DFT results

CaF2-type NiSi2, +1.5% biaxial strain in the (001) plane, other dimensions held | GFN1-xTB (tight binding) | lowest optical phonon at the zone centre (negative if imaginary) 154.8 cm⁻¹
NaLa2TaO6 (space group P21/c), -1.5% biaxial strain in the (001) plane | HSE06+BSE (remark: doubtful) | binding energy of the lowest direct exciton 0.974 eV | energy of the lowest bright exciton 5.047 eV | refractive index at 589 nm with excitons 2.130
ramsdellite-type TiO2, +1.5% uniaxial strain along [010] | HSE06 | lattice constant a 9.405 Å | lattice constant b 2.998 Å | lattice constant c 4.873 Å | density 3.860 g/cm³ | mean distance to the nearest neighbour 1.886 Å | shortest distance from Ti to its first shell of neighbours 1.874 Å [expt.: TiO2 (Pnma): a = 9.459, b = 2.958, c = 4.902 Å (diffraction, on the paper's own axes); unstrained TiO2 (TiO2-R (ramsdellite), Pnma): density 3.87 g/cm³]
barium bismuth oxide (Ba2Bi2O5) (space group Ima2), -3% biaxial strain in the (001) plane | HSE06 | volume 19.1 Å³ per atom
Sn4CdSe2Te3 (space group R3m) | MACE-MPA-0 (machine-learned potential) | bulk modulus 33 GPa
iron ruthenium silicide (Fe2Ru5Si) (space group Pbam) | HSE06 (remark: not the ground state) | density of states within about 0.4 eV of the Fermi level 0.520 states/eV per atom | spin polarisation near the Fermi level 38.97 % | largest spin moment on one atom 3.464 μB
BeZnGe2N4 (space group I-42m) | PBEsol (remark: doubtful: it relaxed to a cell whose proportions differ from the given one's by over 8%) | volume 10.2 Å³ per atom
WV2Ge2Si4 (space group C2/m) | MS-B86bl (remark: doubtful: it includes the strain energy of another functional's geometry) | energy of formation -0.27 eV per atom
lutetium nickel manganese germanide (Lu2Ni3MnGe4) (space group P-4m2) | MS-PBEl (remark: doubtful) | net moment 0.28 μB per atom
FeTeCl7 (space group P1), at 8 GPa | r2SCAN+D3(BJ) | net moment 0.56 μB per atom
intermetallic CoPd3 (space group P4/nmm) | PBEsol | net moment 0.61 μB per atom [expt.: CoPd3 (phase not stated): saturation moment per atom 0.85 μB (extrapolated to 0 K and infinite field, magnetic induction)]
KLiTlAs (space group R3m), on the lattice of KLiTlSb | PET-OMAD-S (machine-learned potential) | elastic constant C44 5.79 GPa | Poisson's ratio (Hill average) 0.226 | longitudinal speed of sound in a polycrystal 2.182 km/s | transverse speed of sound in a polycrystal 1.298 km/s | elastic Debye temperature 135.9 K
Cs4Au2BiP (space group Amm2) | PBEsol (remark: without LO-TO splitting) | top optical phonon 308 cm⁻¹
LaCu2BiO2Se2 (space group Cmm2) | r²SCAN | theoretical smallest direct gap 1.187 eV
Al2Ga2BP5 (space group R3m), R3m order with 43% unlike pairs | HSE06 | theoretical band gap 1.76 eV
intermetallic TaRuCoGa (space group F-43m), -1% biaxial strain in the (111) plane | PBEsol+SOC | theoretical band gap 0.00 eV